According to RPBE, the jump of one host Zr atom into a neighboring Zr vacancy in Zr2Si (space group I4/mcm) (3.38 Å jump with fractional vector -0.32, 0, -0.5) (remark: not checked against measurements; not relaxed in its magnetic state) has an energy barrier Eb of 2.67 eV.
According to HSE06+D3(BJ)//r²SCAN+rVV10, an isolated In adatom on clean m-HfO2(-111) (prior to any reaction with the substrate) (remark: the same calculation in r2SCAN+rVV10 missed its lab check) has an energy required to remove the adatom from the surface to vacuum as a free atom of 1.44 eV.
According to r²SCAN-D4//ωB97X-D3(BJ), the gas-phase DEA reaction GaH2I + e⁻ → GaH2 + I⁻ (remark: not checked against measurements) has a thermochemical reaction threshold ΔE(0 K) of 0.27 eV.
According to ωB97X-D3(BJ), the gas-phase abstraction Cu(iPr-amd) + H → Cu(CH3CH(CH2)NC(CH3)NCH(CH3)CH3) + H2 (iPr-amd: N,N'-diisopropylacetamidinate) has an activation entropy at 298 K and 1 bar relative to the separated reactants on the doublet surface of -109.5 J/(mol K) and a zero-point energy correction to the activation enthalpy from separated reactants (doublet pathway) of -0.8 kJ/mol.
According to r2SCAN meta-GGA, interstitial N in Rh2Si (space group Pnma) has a relaxation volume in a 192-site supercell of 7.8 Å^3, a d_min(defect–Si) of 1.85 Å and a Q_Bader(N), defect atom of -1.74 e.
At the harmonic transition-state theory on r²SCAN+rVV10//rev-vdW-DF2 level, the elementary step SiH2F2* + * → SiHF2* + H* on Ru(0001) (remark: the same calculation in rev-vdW-DF2 missed its lab check on barriers; it probably has a faster way to split; no saddle was found on the path; a reactant or product has no intact minimum) shows a log10(k_rev/s⁻¹) at 300 °C, per site at unit coverages of -9.2.
At the DFT (PBEsol) level, O-deficient, Ca-doped monoclinic ZrO2 (P21/c), 3.12% of cation sites holding Ca and 1.56% of O sites empty for charge neutrality (on a (001) polar-phase template at +2% epitaxial strain, in its own energetically favored orientation, one Zr31CaO63 quasirandom configuration) (remark: not checked against measurements) shows a mean static relative permittivity at constant strain of 20.2, an out-of-plane static dielectric constant at constant strain, long and twofold axes lying in the film plane of 22.8, a mean electronic dielectric constant of 5.20, a smallest principal component of the clamped static dielectric tensor of 17.2, an intermediate principal static κ at fixed strain of 20.8 and a largest principal static εr at constant strain of 22.8.
According to r²SCAN+rVV10, (Zn, Zr)-codoped w-AlN with Zn on 8.33% and Zr on 8.33% of cation sites ((0001) film, +3% epitaxial strain, one Al40Zn4Zr4N48 SQS supercell) has a mean Born effective charge of aluminum at right angles to the c axis of 2.59 e, a Z*33(Al), mean, with axis 3 along c of 2.80 e, a mean Born effective charge of zinc at right angles to the c axis of 1.89 e, a Z*33(Zn), mean, with axis 3 along c of 2.04 e, a mean Born effective charge of zirconium at right angles to the c axis of 3.76 e and a Z*33(Zr), mean, with axis 3 along c of 4.53 e.
At the r²SCAN+rVV10 level, Ca-doped wurtzite ZnO with Ca on 8.33% of cation sites ((0001) film, -1% epitaxial strain, one Zn44Ca4O48 SQS supercell) shows a mean Born effective charge of zinc at right angles to the c axis of 2.06 e, a Z*33(Zn), mean, with axis 3 along c of 2.12 e, a mean Born effective charge of calcium at right angles to the c axis of 2.29 e, a Z*33(Ca), mean, with axis 3 along c of 2.34 e, a mean Born effective charge of oxygen at right angles to the c axis of -2.08 e and a Z*33(O), mean, with axis 3 along c of -2.14 e.
At the r²SCAN+rVV10 level, the removal of one surface atom as SiH2(g) on Si(111), each top Si atom capped by one H, after adsorption of 10.4 H nm⁻² (1.15 nm² surface cell) (remark: not checked against measurements; a rebuilt layer, which a real surface needn't reach; an upper bound) shows a lowest-energy removal cost among the sites examined, any ligands taken off the surface of 4.98 eV.
According to PBE0-D3(BJ) on r²SCAN+rVV10 geometries, the reaction Y-O + HF → Y-F + H-O of one molecule with one Y-O bond in Y2O3 with an amorphous structure (one representative scissile bond (2.21 Å), attacked Y centre bound to 6 O, leaving-group O bound to 4 Y at 94°, 106° and 132° to the scissile bond) (remark: a learned potential made the glass; the molecule falls apart with no barrier; the attacked bond doesn't fully break) has a theoretical cell bandgap at the Γ point after the reaction of 6.02 eV.
At the transition-state theory on optB88-vdW//r²SCAN+rVV10 level, the reaction hexyne → C6H9* + H* (by C-H scission; hexyne = 3-hexyne) on bare C54-TiSi2(001) (1.57 nm² cell, gas at 10 Pa) (remark: r2SCAN+rVV10 missed its lab check on sticking probabilities; the adsorbed molecule has a nearly broken bond; the slab has a lower form) shows a kB T² d ln k/dT for the reaction from the adsorbed state at 250 °C of 0.52 eV and a log10 k_fwd (k_fwd in s⁻¹, adsorbed reactant) at 250 °C of 8.1.
According to optB88-vdW//rev-vdW-DF2, the reaction CoH(PF3)4(g) + 2 SiH4(g) → CoSi2(s) + 4 PF3(g) + 9/2 H2(g) (remark: this method missed its lab check, putting depositions too far uphill) has a ZPE-uncorrected reaction energy (electronic energies only) of 0.57 eV, a reaction free energy ΔG(T = 200 °C, pi = 1 bar for each gas) of -3.37 eV, a reaction free energy ΔG(T = 300 °C, pi = 1 bar for each gas) of -4.10 eV and a reaction free energy ΔG(T = 400 °C, pi = 1 bar for each gas) of -4.84 eV.
At the a collision-limit estimate on ωB97M-V//PBE0-D3(BJ) level, the gas-phase reaction [Sc(OtBu)3]2 → 2 Sc(OtBu)3 (remark: not checked against measurements) shows an upper-bound log10 k(p→∞) at 200 °C, with k in s⁻¹ of -9.4, an upper-bound log10 k(p→∞) at 300 °C, with k in s⁻¹ of -3.5 and an upper-bound log10 k(p→∞) at 400 °C, with k in s⁻¹ of 0.6.
At the transition-state theory on ωB97M-V//r²SCAN+rVV10 level, the reaction OH* + nPrCOOH → C4H7O2* + H2O (nPrCOOH = butanoic acid) on a-Al2O3 with a surface OH coverage of 7.2 per nm² (1.11 nm² supercell, gas pressure 10 Pa) (remark: r2SCAN+rVV10 missed its lab check on sticking probabilities; one patch of a glass that a learned potential made; other bonds change too; the slab has a lower form; with estimated vibrations) shows a log10 of net reaction events per site per second at 150 °C, disregarding competing reactions of 4.4, a log10 of net reaction events per site per second at 250 °C, disregarding competing reactions of 4.4, a log10 of net reaction events per site per second at 350 °C, disregarding competing reactions of 4.3 and a log10 of net reaction events per site per second at 450 °C, disregarding competing reactions of 4.2.
According to r²SCAN on rescaled PBEsol geometries, a self-supporting film (orientation (111), thickness 4.98 nm) of platinum (space group #225) (conduction along [10-1] at 300 K, 22 atomic planes thick) (remark: not checked against measurements) has a ballistic conductance per unit width for a Fermi level shift of -0.2 eV of 119 G₀/nm, a ballistic conductance per unit width for a Fermi level shift of -0.1 eV of 122 G₀/nm, a ballistic conductance per unit width for a Fermi level shift of +0.1 eV of 98.4 G₀/nm and a ballistic conductance per unit width for a Fermi level shift of +0.2 eV of 83.6 G₀/nm.
At the DFT (PBEsol) level, tantalum impurity at the CSL Σ3 (112)[1-10] symmetric tilt boundary in face-centred cubic rhodium (1 solute atom per 0.71 nm²) (remark: only its sign in r2SCAN was checked against measurements) shows a Rice-Wang change in cleavage work per impurity atom (negative when embrittling), impurity at its minimum-energy site on either cleaved surface of -0.35 eV.
According to r2SCAN meta-GGA, SrPdGe3 (space group I4mm) has a lattice parameter along the a axis of 4.488 Å and a unit-cell edge length c of 10.255 Å. When SrPdGe3 (I4mm) is measured, a = 4.468 Å (X-ray powder diffraction).
At the r2SCAN meta-GGA level, a Ga atom (bonded to 4 O; to 5 O without the defect; 3.14 Å from the defect) at an O vacancy holding one H (charge -1; as H on metal; the missing O was bonded to 1 In and 2 Zn; nearest metals Zn at 1.2 Å, In at 1.9 Å, Zn at 2.1 Å, Ga at 3.1 Å and Zn at 3.7 Å) in amorphous InGaZnO4 of low density (5.53 g/cm³) (remark: not checked against measurements; a learned potential made the glass; metals trap two of the electrons, and in HSE06 such forms are almost never as stable as charge +1; includes a lasting rearrangement of the glass; without the cell's charged background, about 0.2 eV higher per unit of positive charge; with the core hole its sign may differ) shows an initial-state Ga 1s core-level binding energy shift relative to the Ga average in the defect-free film of 0.37 eV and an initial-state Ga 1s core-level binding energy shift relative to the same atom in the defect-free structure of -0.07 eV.
At the HSE06 hybrid DFT level, interstitial C in beta-Si3N4 (space group P63/m) (charge -1, spin 1/2, about Cs symmetry, nucleus: Si with 3 N at 1.72 to 1.74 Å and 1 C at 1.85 Å, 2.52 Å from the atom with the most spin, mean of 2 alike) (remark: the isotropic part lacks core polarization) shows an isotropic part of the ²⁹Si hyperfine tensor of -98.3 MHz and a silicon-29 dipolar hyperfine coupling constant (A∥ − A_iso)/2 of -4.98 MHz.
According to LC-ωPBE-D3(BJ)/SMD//B3LYP-D4, the reaction of the F⁻ anion with Si(OH)F2–OSiH3 (model compound for SiO2) that cleaves the Si–O linkage in water (3 additional explicit H₂O, etchant at 1 mol L⁻¹, associative reaction path) (remark: this method missed its lab check; no saddle was found, so a constrained structure stands in for it) has a Gibbs free energy of the first transition state (Si-F bond formation) relative to the separated reactants at 25 °C of 37.2 kJ/mol.
According to harmonic transition-state theory on optB88-vdW//rev-vdW-DF2, the reaction MoF5* + BH2* → MoF4* + BH2F* on Mo(110) precovered with 23.2 B per nm² (surface cell area 1.12 nm²) (remark: the same calculation in rev-vdW-DF2 missed its lab check on clean surfaces' barriers; a ligand has nearly left the adsorbed molecule; an adsorbed state may be short-lived; the barrier may be too low, as DFT didn't follow the whole path; only an estimate, as no saddle converged; further bonds break past the saddle) has a log10 of the forward rate coefficient in s⁻¹ per surface site at 200 °C, for unit coverages of the reactants of 3.9, a log10 of the forward rate coefficient in s⁻¹ per surface site at 300 °C, for unit coverages of the reactants of 5.3 and a log10 of the forward rate coefficient in s⁻¹ per surface site at 400 °C, for unit coverages of the reactants of 6.3.
At the r²SCAN+rVV10 level, a (100)-oriented anatase TiO2/ZrO2 superlattice (fully relaxed P21/m cell, repeat of 1 + 1 cation layers) (remark: not checked against measurements) shows an effective number of neighbours coordinating titanium of 5.6, a maximum displacement d_max of Ti from its ideal site of 0.16 Å and a maximum displacement d_max of O from its ideal site of 0.41 Å.
At the r²SCAN+rVV10 level, HI adsorbed on bare cubic TaN(100), distorted (coverage 0.65 per nm², intact) (remark: the thin slab distorts; the surface is metastable, as it has a lower form; at best metastable, as a reacted form is lower in r2SCAN+rVV10) shows a shortest bond from adsorbate I to surface Ta of 3.03 Å and a maximum adsorption-induced I–H bond length change of 0.025 Å.
According to DFT (PBEsol), O-deficient, La-doped monoclinic ZrO2 (P21/c), 18.8% of cation sites holding La and 4.69% of O sites empty for charge neutrality (stress-free, Zr26La6O61 SQS supercell, one configuration) has a mean static relative permittivity at constant strain of 22.1, a smallest principal component of the clamped static dielectric tensor of 19.5, an intermediate principal static κ at fixed strain of 22.6 and a largest principal static εr at constant strain of 24.3.
According to ωB97X-D3(BJ), gaseous Ta(O)Me2 (name: dimethyloxotantalum) has a Ta–O interatomic distance of 1.708 Å, a Ta(center)–C(ligand) distance of 2.154 Å, an angle subtended at Ta by two C atoms of 118 deg and a ∠C–Ta–O of 110 deg.
According to r2SCAN meta-GGA, the intrinsic (111) stacking fault in a random A1-type Au0.75Pd0.25 solid solution (solute atoms not allowed to segregate) (remark: rough) has a dilation normal to the fault plane of 0.05 Å.
According to HSE06 on r²SCAN geometries, an O atom (neighbours Zn at 1.87 Å (which has 3 O), Zn at 1.97 Å (4 O), In at 2.14 Å (6 O); 3.0 Å from the defect) at an O vacancy (charge +1; the missing O was bonded to 1 In, 1 Ga and 2 Zn; nearest metals Ga at 2.0 Å, Zn at 2.1 Å, Zn at 2.3 Å, In at 2.6 Å and Ga at 3.3 Å) in non-crystalline In–Ga–Zn oxide with [In]:[Ga]:[Zn] = 3:1:2 (remark: not checked against measurements; a learned potential made the glass; this form is never the stable one in HSE06) has a ¹⁷O isotropic hyperfine coupling constant of -12.6 MHz, a principal ¹⁷O hyperfine coupling constant of smallest magnitude of -7.8 MHz, an intermediate-magnitude principal component of the oxygen-17 hyperfine interaction of -7.9 MHz and a principal ¹⁷O HFCC (largest in magnitude) of -22.0 MHz.
At the HISS level, holes self-trapped as a peroxide in the +2 charge state in amorphous indium zinc oxide (In:Zn atomic ratio 1:3) (on atoms no more than a few Å from an O site at the VB top that originally had Zn–O bonds of 1.93 and 2.03 Å and one In–O bond of 2.09 Å) (remark: a learned potential made the glass; not checked against measurements, and a related check on crystals missed; a single hole may be bound too weakly; one site in one model) shows a defect correlation energy U_eff of -0.61 eV.
According to ωB97X-D3(BJ), gaseous InMe(NCO) (name: (isocyanato)(methyl)indium) has a zero-point energy of 1.302 eV, a smallest harmonic wavenumber of 29 cm⁻¹ and an ω_max (harmonic) of 3201 cm⁻¹.
At the r²SCAN-D4//ωB97X-D3(BJ) level, the gas-phase insertion Si(CH3)3(N(CH3)2) + SiH2 → CH3N(CH3)Si(CH3)2SiH2CH3 shows a ΔrH(298 K) of -235.4 kJ/mol.
According to ωB97M-V/SMD//B3LYP-D4, the aqueous-phase scission of the Si-O linkage by H3PO4 in the Si(CH3)(OH)2-OH cluster representing a low-κ SiCOH dielectric (3 additional explicit H₂O, etchant at 1 mol L⁻¹, associative reaction path) (remark: this method missed its lab check) has a gas-phase electronic term ΔE‡_gas of the Gibbs energy of activation at 25 °C of -95.7 kJ/mol, a continuum solvation contribution to ΔG‡ at 25 °C of 104.4 kJ/mol, a ΔZPVE term in ΔG‡ (25 °C) of 8.9 kJ/mol, a thermal enthalpy contribution to the Gibbs free energy of activation at 25 °C of -4.6 kJ/mol and an entropy correction (-TΔS) to the Gibbs activation energy at 25 °C of 62.0 kJ/mol.